{"compound": "Al4NP2As", "space_group": "R3m", "method": "MACE-MPA-0 (machine-learned potential)", "remark": "without LO-TO splitting", "highest zone-center phonon [cm⁻¹]": 661}
{"compound": "purple plague (AuAl2)", "space_group": "Fm-3m", "method": "DFT-PBE", "volume [Å³ per atom]": 18.5, "experiment": "volume 18.00 Å³/atom (diffraction)"}
{"compound": "HfTi2NiSi4", "space_group": "Pm", "method": "LAK", "remark": "doubtful: it includes the strain energy of another functional's geometry", "formation energy [eV per atom]": -0.46}
{"compound": "CaF2-type cobalt disilicide", "system": "uniaxial strain ∥ [111]: -3%, transverse dimensions constant", "method": "DFT-PBEsol", "mean distance to the nearest neighbour [Å]": 2.258, "shortest distance from Si to its first shell of neighbours [Å]": 2.258, "longest distance from Si to its first shell of neighbours [Å]": 2.284}
{"compound": "wurtzite gallium(III) arsenide", "system": "biaxially strained by +0.75% in the (0001) plane", "method": "GW (G0W0@PBE)", "calculated smallest direct gap [eV]": 1.091, "experiment": "unstrained GaAs (F-43m): band gap 1.43 eV (bulk)"}
{"compound": "ordered W0.25Mo0.75O3", "space_group": "Pm", "system": "uniaxial strain ε = +1.5% along [100]", "method": "rVV10", "lattice constant a [Å]": 3.965, "lattice constant b [Å]": 3.722, "lattice constant c [Å]": 14.06, "density [g/cm³]": 5.312, "mean distance to the nearest neighbour [Å]": 1.782, "shortest distance from Mo to its first shell of neighbours [Å]": 1.689}
{"compound": "SrCuNiF6", "space_group": "P-31c", "method": "DFT (r2SCAN)", "magnetic moment [μB per atom]": 0.11}
{"compound": "marcasite-type ruthenium diphosphide", "space_group": "Pnnm", "method": "DFT-PBE", "bulk modulus [GPa]": 189}
{"compound": "LaCuNCl", "space_group": "R3m", "method": "PET-MAD-S 1.6 (machine-learned potential)", "elastic constant C44 [GPa]": 3.52, "Poisson's ratio (Hill average)": 0.414}
{"compound": "alpha-aluminium", "system": "under 16 GPa pressure", "method": "DFT (LDA)", "calculated band gap [eV]": 0.00, "experiment": "Al (Fm-3m) at ambient pressure: band gap 0 eV (a metal, no gap)"}
{"compound": "Ag2In2GeS6", "space_group": "Cc", "system": "+3.38% shear deformation between [010] and [001]", "method": "PET-OMat-S (machine-learned potential)", "energy relative to the unstrained cell [meV/atom]": 1.562, "shear stress [GPa]": 0.590}
{"compound": "ordered Sn0.25Ge0.75", "space_group": "P3m1", "method": "GFN1-xTB (tight binding)", "volume [Å³ per atom]": 26.2}